monoclinic NbCdI₄ in #12 (lattice parameters set to VCdI₄ values) was studied in r²SCAN+D3(BJ) (remark: doubtful: the cells may be in different spin or electronic states, so their differences needn't come from the stated change; without LO-TO splitting), where its highest-frequency Γ mode without LO–TO splitting equals 202 cm⁻¹.
monoclinic BiNbO₄ (bismuth orthoniobate) in #8 was studied in MACE-MPA-0 (machine-learned potential) (remark: without LO-TO splitting), where its highest-frequency Γ mode without LO–TO splitting equals 713 cm⁻¹. In the lab, BiNbO4 (Pnna) shows a highest zone-centre phonon of 894 cm⁻¹ (powder, Raman scattering at room temperature).
Within PET-OMat-S (machine-learned potential), Mn2GaC in C2/m (remark: without LO-TO splitting) is found to have a highest-frequency Γ mode without LO–TO splitting of 636 cm⁻¹.
cubic NaRa₂O₆I in #225 was studied in PBEsol (remark: without LO-TO splitting), where its highest-frequency Γ mode without LO–TO splitting equals 686 cm⁻¹.
Within r2SCAN, orthorhombic CsCu₂F₃ in #71 (remark: without LO-TO splitting) is found to have a highest-frequency Γ mode without LO–TO splitting of 486 cm⁻¹.
tetragonal LaScCu₂O₂Te₂ in #99 was studied in PBEsol (remark: without LO-TO splitting), where its highest-frequency Γ mode without LO–TO splitting equals 449 cm⁻¹.
tetragonal YFe₂Si₂ in #139 was studied in r2SCAN (remark: without LO-TO splitting), where its highest-frequency Γ mode without LO–TO splitting equals 439 cm⁻¹.
Al3GaN4 in P-4m2 was studied in PBEsol (remark: without LO-TO splitting), where its highest-frequency Γ mode without LO–TO splitting equals 812 cm⁻¹.
Within EAM (force field), ω-elemental iron in #191 (remark: without LO-TO splitting) is found to have a highest-frequency Γ mode without LO–TO splitting of 275 cm⁻¹.
Within PET-OMat-S (machine-learned potential), tetragonal ScW in #129 (remark: without LO-TO splitting) is found to have a highest-frequency Γ mode without LO–TO splitting of 238 cm⁻¹.
Within PBEsol+D3(BJ), zinc-blende GaN in F-43m (+4.5% shear strain between [110] and [001]) (remark: without LO-TO splitting) is found to have a highest-frequency Γ mode without LO–TO splitting of 561 cm⁻¹. Measurements on unstrained GaN (F-43m) find a highest zone-centre phonon of 552 cm⁻¹.
Within SevenNet-l3i5 (machine-learned potential), rhombohedral Mo₂Si₃C₅ in #160 ([0001] axis strained uniaxially by -1%) (remark: without LO-TO splitting) is found to have a highest-frequency Γ mode without LO–TO splitting of 915 cm⁻¹.
Within PBEsol, hexagonal BaPdO₃ in #182 (remark: without LO-TO splitting) is found to have a highest-frequency Γ mode without LO–TO splitting of 605 cm⁻¹.
Within r2SCAN, tetragonal MgAgVO₄ in #82 (remark: without LO-TO splitting) is found to have a highest-frequency Γ mode without LO–TO splitting of 864 cm⁻¹.
orthorhombic TiTa₂C₃ in #71 (lattice parameters set to HfTa₂C₃ values) was studied in SevenNet-0 (machine-learned potential) (remark: without LO-TO splitting), where its highest-frequency Γ mode without LO–TO splitting equals 530 cm⁻¹.
Within PBEsol, orthorhombic B₅N₃PAs in #44 (under biaxial strain of +1.5% in the (100) plane) (remark: without LO-TO splitting) is found to have a highest-frequency Γ mode without LO–TO splitting of 1001 cm⁻¹.